orthorhombic HfNb2P (hafnium niobium phosphide) in #63, (001) plane strained biaxially by +4.5%, remaining dimensions unchanged | DFT (PBEsol) | D(E) averaged from about 0.2 eV below to about 0.2 eV above EF: 0.438 states/eV per atom | elastic strain energy: 76.78 meV/atom | average of the two in-plane principal stresses (tension taken as positive): 14.93 GPa
Heusler MnPd2Sn | optB86b-vdW+SOC | D(E) averaged from about 0.2 eV below to about 0.2 eV above EF: 0.485 states/eV per atom | largest single-site spin moment (m_max): 3.850 μB | maximum absolute site-resolved orbital moment m_orb: 0.014 μB; vs observed: ordered moment 4.23 μB (for Mn, magnetic and neutron diffraction study)
monoclinic La2YCu3O6 (lanthanum yttrium copper oxide) in #12, under biaxial strain of +3% in the (001) plane | r2SCAN meta-GGA (remark: doubtful) | hole effective mass mh* harmonically averaged over directions: 1.932 m_0
orthorhombic Sr3SiH2 in #63 | r2SCAN meta-GGA | electron effective mass m*: 0.26 m_0
MgScPt4Ga2 in Amm2 | PET-OMAD-S (machine-learned potential) | G_Hill: 42.21 GPa | VRH Young's modulus: 114.7 GPa | VRH Poisson's ratio: 0.358 | longitudinal acoustic velocity (polycrystalline average): 3.850 km s⁻¹ | transverse acoustic velocity vT in polycrystalline form: 1.810 km s⁻¹ | elastic-constant Debye temperature TD: 241.0 K
orthorhombic intermetallic Rh5Sn3 in #65 | SCAN | D(E) averaged from about 0.2 eV below to about 0.2 eV above EF: 0.508 states/eV per atom
tetragonal Nb5MoSi2 (niobium molybdenum silicide) in #115 | PET-OMat-S (machine-learned potential) | incompressibility: 178 GPa
rhombohedral NiB4 (nickel boride) in #166 | PET-OMat-S (machine-learned potential) | lowest optical-branch frequency at the BZ center (negative for an imaginary mode): 267.9 cm-1
orthorhombic intermetallic CoPdCu in #44 | DFT (PBEsol) | mean atomic volume: 12.3 Å³/atom
monoclinic Mo2WPd3AlGe2 in #6 | SevenNet-0 (machine-learned potential) (remark: without LO-TO splitting) | ω_max(Γ): 358 cm-1
trigonal Cd3Zn3Se5Te in #156 | PET-MAD-S 1.6 (machine-learned potential) (remark: without LO-TO splitting) | ω_max(Γ): 235 cm-1
triclinic intermetallic NaInBi in #1 | DFT-LDA | mean atomic volume: 30.2 Å³/atom
tetragonal intermetallic Cu4CoAl5 in #123, in the Ir4CoAl5 lattice | DFT (PBEsol) | D(E) averaged from about 0.2 eV below to about 0.2 eV above EF: 0.327 states/eV per atom | electron spin polarization in an energy window around EF: -14.57 % | largest single-site spin moment (m_max): 0.502 μB
trigonal CuSc2AlO5 (copper scandium aluminum oxide) in #156 | r²SCAN+rVV10 | optical absorption threshold at 10 per micron: 3.573 eV | reflectivity at 589 nm: 13.31 % | real refractive index (589 nm): 2.131 | extinction coefficient k at 589 nm: 0.176 | real refractive index (193 nm): 2.807 | extinction coefficient k at 193 nm: 0.876
monoclinic LaNbO4 | PET-OMat-S (machine-learned potential) | mean atomic volume: 14.5 Å³/atom; vs observed: volume 13.85 Å³/atom (diffraction)
monoclinic Pt3Ni5Ge3Si5 in #8, P = 3 GPa | r2SCAN meta-GGA | mean atomic volume: 13.4 Å³/atom
Sr2Zn4GeSi3 in P-4m2, +2% biaxial strain in the (001) plane | HSE06 hybrid DFT | calculated Eg: 0.00 eV
rhombohedral intermetallic FeNi2Au in #166, under biaxial strain of -1.5% in the (0001) plane | DFT (PBEsol) | D(E) averaged from about 0.2 eV below to about 0.2 eV above EF: 0.860 states/eV per atom | ⟨vF⟩: 3.834 10⁵ m/s | electron spin polarization in an energy window around EF: -60.53 % | largest single-site spin moment (m_max): 2.650 μB | elastic strain energy: 6.152 meV/atom | average of the two in-plane principal stresses (tension taken as positive): -5.583 GPa
rhombohedral H6VO3F3 in #160 | HLE17 | calculated Eg: 1.88 eV
PbZnS2 in P4/mmm | SOGGA | incompressibility: 71 GPa
C28H18N2O2 in P21/c, at 1.5 GPa | r²SCAN+D3(BJ) | first-shell H bond distance (max.): 1.082 Å | relative change in volume ΔV/V0: -7.929 %
triclinic intermetallic Ba4Cu2Au in #1, chemically ordered, P1 | DFT (PBEsol) | D(E) averaged from about 0.4 eV below to about 0.4 eV above EF: 0.802 states/eV per atom | total energy with respect to the C2/m-ordered phase: -1.747 meV/atom
orthorhombic BaVMnP2 (barium vanadium manganese phosphide) in #22 | DFT (PBEsol) (remark: not the ground state) | total magnetic moment per atom: 0.39 Bohr magnetons per atom
orthorhombic Na2CdBr4 (sodium cadmium bromide) in #65, -2.25% uniaxial deformation along [001] | r2SCAN meta-GGA | electron effective mass m*: 0.39 m_0